At the r2SCAN level, Cu7Ag2Pt3 (P-4m2) shows a DOS within ~0.4 eV of EF of 0.353 states/eV per atom.
According to PBEsol, CoMn2Li2O8 (C2/m) ((001) in-plane biaxial strain of +2%, no out-of-plane cell relaxation) (remark: doubtful) has a DOS within ~0.4 eV of EF of 0.378 states/eV per atom, a near-EF spin polarization of 71.71 %, a highest spin moment of any atom of 2.279 Bohr magnetons, a strain energy per atom of 6.883 meV atom⁻¹ and an average in-plane stress (tensile positive) of 5.585 GPa.
According to r²SCAN+rVV10, Ni3RuLi3O8 (R-3m) has a DOS within ~0.4 eV of EF of 0.456 states/eV per atom, a near-EF spin polarization of 24.60 % and a highest spin moment of any atom of 1.203 Bohr magnetons.
Experiment gives Pt3Fe (Pm-3m) an ordered moment of 3.3 μB (for Fe, neutron diffraction). According to PBEsol, Pt3Fe (P4/mmm) has a DOS within ~0.4 eV of EF of 0.985 states/eV per atom and a highest spin moment of any atom of 3.294 Bohr magnetons.
At the LDA level, Zn6AuNi5 (Pmmm) ((100) biaxial strain, ε = +2%) shows a DOS within ~0.4 eV of EF of 0.383 states/eV per atom, a strain energy per atom of 3.245 meV atom⁻¹ and an average in-plane stress (tensile positive) of 1.719 GPa.
At the PBE level, Co5Ir3Si8 (Cm) shows a DOS within ~0.4 eV of EF of 0.430 states/eV per atom, a near-EF spin polarization of -3.50 % and a highest spin moment of any atom of 0.497 Bohr magnetons.
According to optB88-vdW, Pb11Bi (Pmm2) (+1.6% uniaxial strain along [001]) (remark: doubtful) has a DOS within ~0.4 eV of EF of 0.526 states/eV per atom.
According to revTPSS, Chevrel phase CaMo6S8 (-0.8% uniaxial strain parallel to [0001]) (remark: doubtful) has a DOS within ~0.4 eV of EF of 0.450 states/eV per atom.
Experimentally, unstrained Fe (γ (fcc)) has an ordered moment of 0.7 μB (for Fe, precipitates in fcc copper, 1.5-4.6 K, neutron diffraction). At the vdW-DF-C09 level, elemental iron (Fe) (I4/mmm) ((001) in-plane biaxial strain of +2%, no out-of-plane cell relaxation) shows a DOS within ~0.4 eV of EF of 1.405 states/eV per atom and a highest spin moment of any atom of 1.532 Bohr magnetons.
At the LDA level, PbAl2Mn2Si (P4mm) (alternating spin-up and spin-down (001) planes) shows a DOS within ~0.4 eV of EF of 0.753 states/eV per atom, a highest spin moment of any atom of 1.415 Bohr magnetons and a ΔE vs. FM start of 5.75 meV per Mn atom.
At the LDA level, Nb2SSe3 (P-3m1) (cell parameters taken from Mo2SSe3) (remark: doubtful) shows a DOS within ~0.4 eV of EF of 0.746 states/eV per atom.
At the revTPSS level, Pb3Si4Ge7 (Cm) shows a DOS within ~0.4 eV of EF of 0.119 states/eV per atom.
At the PBEsol level, NbTiHfN3 (Cmmm) shows a DOS within ~0.4 eV of EF of 0.440 states/eV per atom and a total energy with respect to the I4mm-ordered phase of 7.488 meV atom⁻¹.
At the r2SCAN level, Ti2CoNi3Si6 (Amm2) (+3% uniaxial strain along [001]) shows a DOS within ~0.4 eV of EF of 0.276 states/eV per atom.
At the r2SCAN level, MoWSe6 (Cmmm) shows a DOS within ~0.4 eV of EF of 0.721 states/eV per atom.
According to LDA, Al3CuNiRu (Cmcm) has a DOS within ~0.4 eV of EF of 0.446 states/eV per atom.
At the LDA level, WV3S8 (Imm2) (cell parameters taken from Mo3WS8) shows a DOS within ~0.4 eV of EF of 0.568 states/eV per atom, a near-EF spin polarization of -6.69 % and a highest spin moment of any atom of 0.496 Bohr magnetons.
At the PBE+D3(BJ) level, V2TaMoS8 (P-6m2) (+1.5% biaxial strain in the (0001) plane) shows a DOS within ~0.4 eV of EF of 0.403 states/eV per atom, a near-EF spin polarization of -21.52 %, a highest spin moment of any atom of 0.803 Bohr magnetons, a strain energy per atom of 5.668 meV atom⁻¹ and an average in-plane stress (tensile positive) of 3.532 GPa.
At the PBE level, NbTaN2 (P-6) ((0001) biaxial strain, ε = +3%) shows a DOS within ~0.4 eV of EF of 0.134 states/eV per atom.
At the LDA level, CoNi3Si8 (Pm-3m) (remark: doubtful) shows a DOS within ~0.4 eV of EF of 0.172 states/eV per atom.
At the PBEsol level, Mo2VC3 (P-6m2) shows a DOS within ~0.4 eV of EF of 0.482 states/eV per atom.
According to LDA, Co8NbTa3 (P3m1) has a DOS within ~0.4 eV of EF of 1.436 states/eV per atom and a highest spin moment of any atom of 0.000 Bohr magnetons.
At the PBEsol level, Al12Mo2NbTa (Pmmm) shows a DOS within ~0.4 eV of EF of 0.406 states/eV per atom.
According to PBE, spinel cobalt(II,III) sulfide (-0.75% uniaxial strain parallel to [001]) has a DOS within ~0.4 eV of EF of 0.607 states/eV per atom.